formula & symmetry & case & expt. & method & remark & ionization energy [eV] \\
\hline
CaFeGe2O6 & C2/c & (001) surface, 10.4 Å film & - & PBEsol & - & 3.5 \\
OsTe$_2$ & - & (010) slab, thickness ~13 Å, Se replacing the outermost Te atoms & - & HSE06 & - & 5.3 \\
HfSnPtSe6 & - & V substituting for Sn in a sheet, 1 in 4 & - & r2SCAN & - & 6.0 \\
(100) SSe$_4$Sn$_5$ surface & C2/m & 6.0 Å thick & - & HSE06 & - & 5.1 \\
(100) Pb$_3$SeTe$_2$ surface & P4/nmm & 11.3 Å thick & - & r2SCAN & - & 4.8 \\
(11$\bar{2}$0) Bi$_2$O$_6$U surface & P$\bar{3}$m1 & 3.9 Å thick & - & HSE06 & - & 6.9 \\
SrZrO3 & C2/c & (001) surface, 8.3 Å film & - & PBEsol & - & 5.9 \\
BaCa2P2 & P-3m1 & (10-11) surface, 7.2 Å film & - & HSE06 & - & 3.7 \\
Bi$_4$GeSnTe$_8$ & Cm & free-standing 2D crystal, 1L & - & HSE06@PBE & doubtful & 5.3 \\
S$_3$TeW$_2$ & C2/m & free-standing 2D crystal, 1L & - & r²SCAN+D3(BJ) & doubtful & 6.0 \\
(001) InN$_4$Sc$_3$ surface & Pmmn & 12.7 Å thick & - & HSE06 & - & 4.7 \\
(11$\bar{2}$0) Cd$_4$S$_3$Te surface & R3m & 4.2 Å thick & - & SG4 & - & 5.7 \\
Cs2Tl3Cl5 & C2/m & (010) surface, 4.6 Å film & - & r2SCAN & - & 5.4 \\
(110) Ag$_2$As$_2$Si surface & I$\bar{4}$2d & 7.2 Å thick & - & HSE06 & - & 5.3 \\
I$_2$Sn & C2/m & free-standing 2D crystal, 1L & I2Sn (C2/m): ionisation energy 5.64 eV (film, UPS) & HSE03 & - & 6.2 \\
(010) La$_2$OS$_2$ surface & Cmc2$_1$ & 7.6 Å thick & - & r2SCAN & - & 4.9 \\